Computed values

SevenNet-0 (machine-learned potential) run on Zr3TaNb8 [R3m] finished: volume per atom = 20.0 Å3/atom
AM05 run on A15 triniobium aluminide finished: volume per atom = 17.0 Å3/atom
rev-vdW-DF2 run on Ge7 Si2 Sn3 [Cm, no. 8] finished: volume per atom = 26.3 Å3/atom
EAM (force field) run on Co7Ni2Cu [P3m1], -1.2% uniaxial strain along [0001] finished: volume per atom = 11.1 Å3/atom
rMS-RPBEl run on Ge2 S2 Sn1 Te1 [I4/mmm, no. 139] finished: volume per atom = 24.7 Å3/atom
r²SCAN run on Se5 Te1 Tl4 [I4/m, no. 87], at p = 0.5 GPa finished: volume per atom = 27.8 Å3/atom
GGA-PBEsol run on Al2 C1 Sc4 Si1 Zr2 [I4/mmm, no. 139], uniaxially strained by -1.2% along [100] finished: volume per atom = 20.4 Å3/atom
GGA-PBEsol run on CoNiSn2 [P21/m] finished: volume per atom = 16.0 Å3/atom
rev-vdW-DF2 run on Ge3In2Te6 [R-3m] finished: volume per atom = 28.9 Å3/atom
PET-OMat-S (machine-learned potential) run on Co2 Sc2 Zr3 [C2/m, no. 12], at p = 1.5 GPa finished: volume per atom = 19.3 Å3/atom
r²SCAN run on Mo1 Ta1 W5 [Fmm2, no. 42] finished: volume per atom = 16.1 Å3/atom
r²SCAN run on Fe4 Mn1 Pt3 [Pmmm, no. 47] finished: volume per atom = 13.9 Å3/atom
HSE run on Au2 Pt3 Ti1 [Cmmm, no. 65] finished: volume per atom = 15.8 Å3/atom
PET-MAD-S 1.6 (machine-learned potential) run on Nb2TiTa2C5 [R3m], at 4 GPa finished: volume per atom = 10.8 Å3/atom
GGA-PBEsol run on Ba1 O6 Pb1 Sn2 [Amm2, no. 38], (001)-plane biaxial strain: +0.5% finished: volume per atom = 14.0 Å3/atom
MS-PBEl run on As2 Nb1 Si2 Zr1 [P4mm, no. 99] finished: volume per atom = 17.0 Å3/atom
PET-OMAD-S (machine-learned potential) run on As1 C1 Nb1 Zr1 [P3̄m1, no. 164], (101̄0)-plane biaxial strain: -1.2% finished: volume per atom = 14.8 Å3/atom
HSE run on K1 Nb1 Se2 [P6₃/mmc, no. 194] finished: volume per atom = 22.6 Å3/atom; vs measured: volume = 22.34 Å³/atom (diffraction)
r²SCAN run on Ag1 Br4 Cu1 Zn1 [P1, no. 1], ordering with P1 symmetry, 50% of pairs unlike finished: volume per atom = 27.6 Å3/atom
PET-OMat-S (machine-learned potential) run on PbSn2ZnTe4 [Pmm2], at 1.5 GPa finished: volume per atom = 30.8 Å3/atom
r²SCAN run on Cr1 P1 Ru1 [Pnma, no. 62], at p = 2.5 GPa finished: volume per atom = 13.2 Å3/atom
PET-OMat-S+D3(BJ) (machine-learned potential) run on LiCuAg2Cl4 [Pmm2] finished: volume per atom = 22.2 Å3/atom
r²SCAN run on O4 Sc6 Te1 [C2/m, no. 12] finished: volume per atom = 14.6 Å3/atom
GGA-PBEsol run on Co5 Pd1 [P4/mmm, no. 123], (110)-plane biaxial strain: +1.5% finished: volume per atom = 11.3 Å3/atom
DFT-LDA run on Ba2 O9 Pb1 Sc1 Ti2 [P3̄m1, no. 164] finished: volume per atom = 12.5 Å3/atom
SOGGA run on Ag2 Cd1 Ge1 Se3 Te1 [Cm, no. 8] finished: volume per atom = 26.6 Å3/atom
PET-OMAD-S (machine-learned potential) run on S1 Se2 Te2 Zn5 [P1, no. 1], ordering with P1 symmetry, 67% of pairs unlike finished: volume per atom = 23.8 Å3/atom
HSE run on Cd1 Hg3 Mg1 Se5 [C222, no. 21] finished: volume per atom = 28.7 Å3/atom
HSE06+D3(BJ) run on Zr2I5Cl [Amm2] (remark: doubtful: this method may have relaxed the cell to another structure than the given one) finished: volume per atom = 34.6 Å3/atom
PET-MAD-S 1.6 (machine-learned potential) run on rutile-type palladium(II) fluoride [P4₂/mnm, no. 136], initially in the rutile phase finished: volume per atom = 13.4 Å3/atom; vs measured: volume = 13.64 Å³/atom (diffraction)
PET-OMat-S (machine-learned potential) run on Nb1 Pd10 V1 [C2/m, no. 12] finished: volume per atom = 15.3 Å3/atom
HSEsol run on Ca7Bi3O2 [I4/mmm], +2.4% biaxial strain in the (001) plane finished: volume per atom = 24.9 Å3/atom